Formula & Space group & System & Method & Remark & Result & experimental value \\
\hline
manganese antimonide (MnSb) & P6$_3$/mmc & - & r²SCAN & doubtful & mean atomic volume 21.7 Å³/atom & volume = 21.42 Å³/atom (diffraction) \\
In2AlP2As & P3m1 & neutral In vacancy (next to 1 As and 3 P), 24-atom cell & GGA-PBE & doubtful & net μ$_{spin}$ per cell 0.326 μ_B; max. atomic spin moment m$_s$ 0.033 μ_B & - \\
CdCaF$_4$ & P4/mmm & - & GGA-PBE & - & lattice constant a 3.894 angstrom; c-axis length 5.505 angstrom & - \\
A15 GaNb$_3$ & - & aluminum-for-gallium substitution, substituted fraction x = 1/8 & GGA-PBEsol & - & energy of substitution 0.10 eV & - \\
Sr3Ca3Hg4 & Amm2 & - & GGA-PBEsol & - & lattice constant a 4.386 angstrom; length of lattice vector b 12.14 angstrom; c-axis length 12.12 angstrom; D$_{calc}$ 6.104 g/cm3; nearest-neighbor distance averaged over all atoms 3.260 angstrom; average distance from Sr to its 6 nearest neighbors 3.370 angstrom & - \\
Ti2CN & R-3m & B substituting for C, 1 in 7 & vdW-DF-cx & doubtful: it includes the strain energy of another functional's geometry & energy of substitution 1.02 eV & - \\
ε-tantalum mononitride & P$\bar{6}$2m & - & GGA-PBEsol & - & average DOS within approximately ±0.4 eV of the Fermi level 0.109 states/eV per atom & - \\
FeAl2O4 & Fd-3m & - & vdW-DF-C09 & doubtful & average DOS within approximately ±0.4 eV of the Fermi level 0.396 states/eV per atom & - \\